First-principles data

In the lab, unstrained Lu (P63/mmc) shows a volume of 29.50 Å³/atom (diffraction).
Task: estimate the PBEsol result for hexagonal close-packed Lu (+0.75% uniaxial strain parallel to [11-20]).
Answer: V/N 27.6 Å3/atom